First-principles data

Experiment gives TiN (Fm-3m) a work function of 3.75 eV. We ran PBE on the (001) surface of rock-salt TiN (Fm-3m) (12.6 Å film) and found that its E_vac − EF is 2.86 eV.

When the rocksalt scandium monosulfide(110) surface (slab thickness = 7.3 Å) is calculated with r2SCAN, the average nearest-neighbor distance ⟨dNN⟩ is 2.541 Å, the film thickness (nucleus to nucleus) is 5.698 Å and the smallest interatomic separation is 2.465 Å.

We ran PBE on the fcc lanthanum(001) surface (#225) (slab thickness = 15.3 Å) (remark: doubtful: it includes the strain energy of another functional's geometry) and found that its surface energy γ is 0.74 J/m².

We ran PBEsol on a two-dimensional crystal of hafnium zirconium selenide HfZr2Se6 and found that its EA is 5.15 eV.

We ran PBEsol on MgCd4Se5 (I-4m2) and found that its average volume per atom is 27.8 Å^3/atom.

We ran PBE on tetragonal NaLiBaSrH6 (#119) and found that its density ρ is 3.263 g/cm3, its average nearest-neighbor distance ⟨dNN⟩ is 2.130 Å, its mean nearest-neighbour (NN) distance of barium for a coordination number of 12 is 2.865 Å and its mean nearest-neighbour (NN) distance of strontium for a coordination number of 12 is 2.865 Å.

We ran PBEsol on triclinic hafnium zirconium tin oxide HfZrSn2O8 (#2) and found that its direction-averaged hole mass mh (harmonic mean) is 1.709 m_0 and its energy of mixing ΔE_mix (reference states: HfZr3O8 and HfSn3O8, both in space group C2/m) is 21.59 meV atom⁻¹.

When the point defect Pt_Mn in orthorhombic manganese vanadium oxide MnVO4 (#65) (1 out of 4) is calculated with LDA, the substitution energy is 3.39 eV.

We ran HSE06@PBE on the (110) surface of HfZrO4 (I41/a) (7.1 Å film) and found that its EA is 1.43 eV.

When the trigonal InGaAsP(11-20) surface (#156) (slab thickness = 4.1 Å) is calculated with PBEsol, the IP is 5.47 eV.

When the cubic TaSTe(001) surface (#216) (slab thickness = 16.0 Å) is calculated with PBE, the calculated energy gap is 0.00 eV.

We ran LAK on a neutral Cd vacancy in Mg5Cd (C2/m) (36-atom cell, Mg-rich) (remark: doubtful: it includes the strain energy of another functional's geometry) and found that its E_form is 1.00 eV.

When the neutral point defect V_Se in trigonal Hf3S5Se (#156) (36-atom cell, chemical potentials of the pure elements) is calculated with MACE-MPA-0+D3(BJ) (machine-learned potential), the E_form is 3.10 eV.

When the scheelite-type hafnium germanate(001) surface (slab thickness = 5.3 Å) is calculated with PBE0@PBE, the EA is 3.24 eV.

Measurements on CuGaSe2 (I-42d) find a volume of 21.76 Å³/atom (293 K, diffraction). When chalcopyrite copper gallium diselenide is calculated with PBE, the average volume per atom is 22.8 Å^3/atom.

When the PbFCl-type praseodymium oxychloride(100) surface (#129) (slab thickness = 4.0 Å) is calculated with PBE, the IP is 4.36 eV.

We ran PBE+D3(BJ) on Sb4SSeTe4 (Cm) and found that its heat of formation is -0.17 eV per atom.

We ran BLYP on ScAlO3 (R3c) and found that its calculated smallest valence-to-conduction band gap at the same k-point is 4.869 eV.

When monoclinic Cd4Se2TeS (#6) is calculated with PBE, the average volume per atom is 30.3 Å^3/atom.

When the rhombohedral strontium silver copper silicide SrAgCuSi(11-20) surface (#160) (slab thickness = 4.2 Å) is calculated with LDA, the density of states within about 0.2 eV of the Fermi energy is 0.404 states/eV per atom.

We ran LDA on a two-dimensional crystal of monoclinic NbSn2S4Se2 (#8) (2-layer-thick film) and found that its density of states within about 0.2 eV of the Fermi energy is 0.217 states/eV per atom.

When Hg3Sb2S2Cl8 (C2/m) is calculated with r2SCAN+D3(BJ), the Voigt–Reuss–Hill shear modulus is 10.98 GPa, the Hill-averaged Young's modulus is 28.78 GPa, the isotropic Poisson ratio (VRH) is 0.311, the vL (polycrystal) is 2.836 km/s, the polycrystalline transverse sound velocity is 1.487 km/s and the Debye temperature ΘD from the average sound velocity is 165.9 K.

When orthorhombic W3Si2Ge4 (#42) is calculated with PBEsol, the average volume per atom is 14.4 Å^3/atom.

When the trigonal Ga3Al3As2PSb3(10-10) surface (#157) (slab thickness = 18.8 Å) is calculated with HSE06@PBE, the IP is 4.81 eV.